Calculated properties

Compound  Symmetry  Case  experimental value  Functional  Remark  Theoretical smallest direct gap [eV]
B1 Ge1 Li1 O4  I$\bar{4}$, no. 82  under biaxial strain of +1.2% in the (001) plane  -  r2SCAN+D3(BJ)  -  5.811
Ge1 N4 Si1 Sn1  Cm, no. 8  under biaxial strain of +0.5% in the (001) plane  -  PBE0@PBE  -  2.987
ordered Rb$_4$Sn$_{0.5}$Ge$_{0.5}$S$_4$  F$\bar{4}$3m, no. 216  -  -  DFT (PBE)  -  2.095
B1 Ga2 In1 P4  Pm, no. 6  -  -  HSE06@PBE  -  1.144
Ag1 Ga2 Li1 S4  I$\bar{4}$2m, no. 121  +2.4% equibiaxial strain in (001), other strain components zero  -  HSE06@PBE  -  2.349
galena (PbS)  Fm$\bar{3}$m, no. 225  -  smallest direct gap 0.41 eV (rocksalt, 300 K, direct)  DFT (PBEsol)  -  0.373
1T-SnSe2  P-3m1  +2% biaxial strain in the (0001) plane  unstrained SnSe2 (CdI2 type, P-3m1): smallest direct gap 1.62 eV (single crystal, 300 K, forbidden direct transitions, optical absorption edge)  GW (G₀W₀@PBE)  -  0.742
2H-WSe$_2$  P6$_3$/mmc, no. 194  -  smallest direct gap 1.71 eV (2H, 77 K, A exciton transition energy, exciton binding not added)  optB88-vdW  -  1.435
Bi1 Sb1 Se3  -  2D sheet, under an in-plane biaxial strain of +4.8%  -  PBE0@PBE  -  1.584
wurtzite Si$_{0.5}$Ge$_{0.5}$  P6$_3$mc, no. 186  -  -  HSE06 hybrid DFT  -  1.083
ordered Si$_{0.5}$Ge$_{2.5}$N$_4$  Pm, no. 6  -  -  PBEsol+D3(BJ)  -  2.107
ordered Sc$_{0.5}$In$_{0.5}$N  R$\bar{3}$m, no. 166  under biaxial strain of -0.8% in the (0001) plane  -  DFT-LDA  -  2.625
ZrO2  Pbca  -  ZrO2 (monoclinic, P21/c): smallest direct gap 5.3 eV (electron energy loss spectroscopy)  r2SCAN meta-GGA  -  4.289
Ca1 O6 Sc2 Zr1  P2$_1$/c, no. 14  -  -  HSE06 hybrid DFT  -  4.914
ordered MoSe$_{1.5}$Te$_{0.5}$  P3m1, no. 156  under biaxial strain of -0.75% in the (0001) plane  MoSe1.5Te0.5 (alloy, P63/mmc): optical gap 1.42 eV (1 layer, photoluminescence peak)  HSE06@PBE  -  1.773
Al1 Nb1 O6 Pb2  P4/mmm, no. 123  -  -  r2SCAN meta-GGA  -  1.216
Al1 Bi1 O3  I4/mcm, no. 140  -  -  HSEsol  -  2.633
InSc2BN4  Cm  -0.75% biaxial strain in the (010) plane  -  r2SCANh  -  1.902
ordered Sn$_{0.5}$Ge$_{0.5}$O$_2$  Cmmm, no. 65  [010], [001] shear strain component = +2.25%  -  DFT (PBE)  -  0.628
WMoS3Se  P3m1  -  -  GFN1-xTB (tight binding)  doubtful: it relaxed to a cell whose proportions differ from the given one's by over 8%  0.799
O3 Pb1 Sn1  I4/m, no. 87  -  O3 Pb1 Sn1 (Fd-3m): band gap 2.8 eV (powder, UV-vis diffuse reflectance)  MS2  -  1.852
Ag1 F6 K1 Si1  F$\bar{4}$3m, no. 216  -  -  PBE0@PBE  -  6.268
Nb1 Se5 Ta1  Pmm2, no. 25  -  -  rSCAN  -  0.868
ordered Sn$_{0.5}$Ge$_{0.5}$S$_{0.5}$Se$_{0.5}$  Pm, no. 6  +2% equibiaxial strain in (001), other strain components zero  -  DFT (PBEsol)  -  1.007